First-principles data

RaAs2O6 (P-31m, trigonal)
functional: LAK
calculated lowest direct band-gap energy E_dir: 4.247 eV

Ga2Al2BAs5 (R3m), -3.6% uniaxial strain along [0001]
functional: mBEEF
calculated lowest direct band-gap energy E_dir: 0.483 eV

Sn3V2S10 (C2/m, monoclinic), with the lattice vectors of V2Sn3Se10
functional: HSE06+D3(BJ)
calculated lowest direct band-gap energy E_dir: 0.630 eV

Al4Ga4Te3SeS4 (P3m1, trigonal), [11-20] axis strained uniaxially by -1.5%
functional: HSE06+D3
calculated lowest direct band-gap energy E_dir: 1.577 eV
E_strain: 1.729 meV atom⁻¹
uniaxial stress (+ tensile, − compressive): -1.359 GPa

hexagonal close-packed argon
functional: RS-DDH
calculated lowest direct band-gap energy E_dir: 14.07 eV
expt.: Ar (Fm-3m): band gap 14.16 eV (limit of the j=3/2 exciton series)

C18F12 (C2/c, monoclinic)
functional: r2SCAN+D3(BJ)
calculated lowest direct band-gap energy E_dir: 2.580 eV

AlInO3 (R3c, rhombohedral), biaxially strained by -1.5% in the (0001) plane, cell otherwise fixed
functional: evGW@r2SCAN
calculated lowest direct band-gap energy E_dir: 5.154 eV

CoTeCl (P21/m, monoclinic)
functional: vdW-DF2
calculated lowest direct band-gap energy E_dir: 0.581 eV

gold tribromide (AuBr3) (P21/c, monoclinic)
functional: HSE06+D3(BJ)
calculated lowest direct band-gap energy E_dir: 1.668 eV
direction-averaged hole mass mh (harmonic mean): 2.315 m₀

SiO2 (P212121), +1% biaxial strain in the (001) plane
functional: PBEsol
calculated lowest direct band-gap energy E_dir: 5.535 eV
expt.: unstrained SiO2 (P42/mnm): optical gap 8.75 eV (single crystal, 290 K, optical absorption threshold)

SrAu2SnSe4 (I222)
functional: HSE06
calculated lowest direct band-gap energy E_dir: 1.747 eV

K2RbCs3Sb2 (P3m1, trigonal)
functional: r²SCAN
calculated lowest direct band-gap energy E_dir: 0.701 eV

LiAgAuTaTe4 (P222)
functional: HSE06
calculated lowest direct band-gap energy E_dir: 1.698 eV

α-PbO2-type germania (Pbcn, orthorhombic)
functional: r2SCANh
calculated lowest direct band-gap energy E_dir: 3.833 eV
expt.: GeO2 (rutile, P42/mnm): optical gap 5.35 eV (direct-allowed transition)

ZnPbTe2 (I-42d, tetragonal)
functional: HSE06
calculated lowest direct band-gap energy E_dir: 1.931 eV
direction-averaged hole mass mh (harmonic mean): 0.555 m₀

TiAlLaO5 (C2/c, monoclinic), (001) in-plane biaxial strain of +3%
functional: r²SCAN
calculated lowest direct band-gap energy E_dir: 3.958 eV

AlInTe2 (Cm, monoclinic), +3% strain along [100], no Poisson relaxation
functional: HSE06
calculated lowest direct band-gap energy E_dir: 1.136 eV
E_strain: 4.267 meV atom⁻¹
uniaxial stress (+ tensile, − compressive): 1.359 GPa

SnLi2GeS4 (Cm, monoclinic), (100) in-plane biaxial strain of -1.5%
functional: vdW-DF-cx
calculated lowest direct band-gap energy E_dir: 2.151 eV

LaSH (P-6m2, hexagonal), at a pressure of 6 GPa
functional: HSE06
calculated lowest direct band-gap energy E_dir: 3.328 eV
direction-averaged hole mass mh (harmonic mean): 0.371 m₀

silver gallium oxide (AgGaO2) (Pna21, orthorhombic), (100) in-plane biaxial strain of -1%
functional: HSE06
calculated lowest direct band-gap energy E_dir: 1.915 eV
median optical transition energy: 8.950 eV
expt.: unstrained AgGaO2 (β, Pna21): band gap 2.1 eV

WNa4O5 (I4, tetragonal)
functional: HSE06
calculated lowest direct band-gap energy E_dir: 5.273 eV
G_VRH: 25.98 GPa
Young's modulus E in the Hill approximation: 65.05 GPa
elastic modulus C11: 84.27 GPa
elastic modulus C12: 29.50 GPa
elastic modulus C13: 38.90 GPa

bismuth tetroxide (BiO2) (C2/c, monoclinic)
functional: HSE06
calculated lowest direct band-gap energy E_dir: 2.636 eV
expt.: optical gap 2.0 eV (monoclinic, powder, UV-Vis diffuse reflectance)

Sn3SbO4F3 (R3), on the lattice of Sn3AsO4F3
functional: SCAN+rVV10
calculated lowest direct band-gap energy E_dir: 3.143 eV

Ti3ZnLi2O8 (P213, cubic), (001) in-plane biaxial strain of +0.8%
functional: r2SCAN50
calculated lowest direct band-gap energy E_dir: 8.446 eV